(H3O)HSO4 (P21/c): theory against experiment

Volume: lab: 9.63 Å³/atom (160 K, diffraction) | calculated: r2SCAN+rVV10 9.23 Å³/atom